According to DFT-LDA, cubic CaMnO3 (remark: not the ground state) has a volume per atom of 10.0 Å3/atom.

At the PET-OMAD-S (machine-learned potential) level, Ga4Al4NP7 (Cm) shows a volume per atom of 19.0 Å3/atom.

According to PBE+D3(BJ), PbBi6S10 (R-3m) has a volume per atom of 25.5 Å3/atom.

According to BLYP, ordered Ga0.4Al0.6As (R3m) has a volume per atom of 25.1 Å3/atom.

At the DFT (PBE) level, LuGaAl2O6 (R3) shows a volume per atom of 10.2 Å3/atom.

According to DFT (r2SCAN), Hf2ZrTaSi4 (Pmmm) (at 12 GPa) has a volume per atom of 15.8 Å3/atom.

At the revPBE level, Ba2BiPbO6 (C2/m) shows a volume per atom of 17.1 Å3/atom.

According to DFT-LDA, ordered AlSb0.75As0.25 (P-43m) has a volume per atom of 26.8 Å3/atom.

At the DFT (PBE) level, ordered Zr0.5Ti0.5S2 (P-4m2) shows a volume per atom of 19.6 Å3/atom.

According to PET-OMAD-S (machine-learned potential), GeSi5C5Sn (R3) (-2% biaxial strain in the (0001) plane) has a volume per atom of 12.2 Å3/atom.

At the CHGNet 0.3.0 (machine-learned potential) level, Ba2SnPbO6 (Fm-3m) (+0.8% biaxial strain in the (110) plane) shows a volume per atom of 15.8 Å3/atom.

At the MACE-MPA-0 (machine-learned potential) level, ScLaAl2O6 (P-3m1) shows a volume per atom of 12.0 Å3/atom.

At the DFT (PBEsol) level, CsRbAuInCl6 (F-43m) shows a volume per atom of 27.8 Å3/atom.

According to GFN1-xTB (tight binding), SnSi3CGe3 (Pm) (+2% biaxial strain in the (001) plane) has a volume per atom of 20.7 Å3/atom.

At the SevenNet-l3i5 (machine-learned potential) level, Ca6MgTl (R-3m) (-1.5% biaxial strain in the (0001) plane) shows a volume per atom of 34.0 Å3/atom.

According to SCAN, MgGeN2 (R3m) has a volume per atom of 12.0 Å3/atom.

As measured, unstrained NiSi2 (Fm-3m) has a volume of 13.17 Å³/atom (diffraction). At the GFN1-xTB (tight binding) level, fluorite-type NiSi2 (-3% uniaxial strain along [001]) shows a volume per atom of 15.0 Å3/atom.

At the AM05 level, SrNbO2Se (P4/mmm) (at 15 GPa) shows a volume per atom of 15.5 Å3/atom.

According to PET-OMat-S (machine-learned potential), IrAgCd4Al2 (R3m) (at 5 GPa) has a volume per atom of 19.1 Å3/atom.

According to DFT (PBE), GeC2O6 (C2) has a volume per atom of 9.3 Å3/atom.

At the PET-OMat-S (machine-learned potential) level, NiCu7In4 (P-3m1) shows a volume per atom of 15.0 Å3/atom.

At the PET-MAD-S 1.6 (machine-learned potential) level, NbMoTe3 (P2_1/m) shows a volume per atom of 24.6 Å3/atom.

Experiment gives FeB (Pnma) a volume of 8.23 Å³/atom (300 K, diffraction). At the revPBE level, β-FeB (Pnma) (spins alternating (010) planes) shows a volume per atom of 8.1 Å3/atom.

At the PET-OMAD-S (machine-learned potential) level, Al4P2AsSb (Cm) shows a volume per atom of 22.9 Å3/atom.

At the DFT (PBEsol) level, MoGeSi (I4mm) (-2% biaxial strain in the (001) plane) shows a volume per atom of 13.6 Å3/atom.

According to DFT (PBEsol), Y2PdInSn4 (P4/mmm) (+3% uniaxial strain along [110]) has a volume per atom of 23.1 Å3/atom.

According to DFT (PBEsol), FeTaO2Se2 (P2/m) has a volume per atom of 15.6 Å3/atom.

In experiments on unstrained Sc2O3 (Ia-3), the volume is 11.92 Å³/atom (diffraction). At the rigid-ion Morse (force field) level, B-type Sc2O3 (C2/m) (+4.5% uniaxial strain along [001]) (remark: doubtful: it relaxed to a cell whose proportions differ from the given one's by over 8%) shows a volume per atom of 11.6 Å3/atom.

At the PET-OMat-S (machine-learned potential) level, Ba2SnTiO6 (P4/mmm) shows a volume per atom of 13.9 Å3/atom.

At the DFT (PBE) level, TiFeSb (F-43m) (remark: doubtful) shows a volume per atom of 18.1 Å3/atom.

At the DFT (PBE) level, GaFeO3 (R32) (+1.2% biaxial strain in the (11-20) plane) (remark: not the ground state) shows a volume per atom of 10.5 Å3/atom.

Experiment gives unstrained Y2O3 (Ia-3) a volume of 14.87 Å³/atom (diffraction). According to DFT (PBE), cubic Y2O3 (-1% biaxial strain in the (001) plane) has a volume per atom of 15.0 Å3/atom.